Calculated properties

| formula | space group | functional | remark | result | experiment |
|---|---|---|---|---|---|
| Li2Ge4Sb3 | R-3m | DFT-PBEsol | - | average volume per atom 20.8 A^3/atom | - |
| MgInGaTe4 | I-4 | r²SCAN+rVV10 | - | formation energy per atom -0.58 eV/atom | - |
| LiSc2Ga | Fm-3m | DFT (r2SCAN) | - | formation energy per atom -0.37 eV/atom | - |
| TlNdS2 | Fd-3m | hybrid DFT (HSE06) | 4f levels left out | calculated minimum direct energy gap 2.45 eV | - |
| Ba3SnS | Pnma | r²SCAN+rVV10 | - | formation energy per atom -1.41 eV/atom | - |
| CsAsO2 | Pbcm | DFT (r2SCAN) | - | magnetic moment per atom 0.00 μB per atom | - |
| BaCuScTe3 | Cmcm | r²SCAN+rVV10 | - | calculated Kane energy EP of the lowest direct interband transition 0.31 eV | - |
| SrLa4Ti4O15 | P321 | DFT-PBEsol | - | magnetic moment per atom 0.00 μB per atom | - |
| Tl2Te3Br | Cmcm | r²SCAN+rVV10 | - | average volume per atom 33.8 A^3/atom | - |
| SrIn2 | P63/mmc | DFT-PBEsol | - | e-ph-limited resistivity at 300 K, minimised over current direction 25.35 micro-ohm cm; resistivity anisotropy ρ_max/ρ_min 2.54; electron-phonon resistivity at 77 K in the Ziman approximation 6.47 micro-ohm cm; temperature coefficient of resistivity (TCR) due to electron-phonon scattering at 300 K 0.35 % per K; electron momentum relaxation time at 300 K (Drude model) 32.6 fs; unscreened plasma energy ħω_p calculated with the PBEsol functional 2.17 eV | - |
| Cs2PdAs2 | Cmcm | r²SCAN+rVV10 | - | formation energy per atom -0.43 eV/atom | - |
| LiSrBrCl2 | P63/mmc | DFT (r2SCAN) | - | calculated VBM–CBM gap 5.56 eV | - |
| Hg3TeO6 | Ia-3 | DFT (r2SCAN) | - | average volume per atom 15.7 A^3/atom | volume = 14.97 Å³/atom (diffraction) |
| BiI3 | P-31m | r²SCAN+rVV10 | - | D_calc 5.69 g/cc; formation energy ΔEcp relative to the most competing phases -142 meV atom⁻¹; cohesive energy per atom 2.24 eV/atom | BiI3 (R-3): cohesive energy = 1.62 eV per atom (heats of formation); BiI3 (hexagonal layered, R-3): density = 5.8 g/cm³ |
| LiHF2 | I-4m2 | DFT (r2SCAN) | - | average volume per atom 10.4 A^3/atom | - |
| NaCrTiS4 | Pm | r²SCAN+rVV10 | - | average volume per atom 20.1 A^3/atom | - |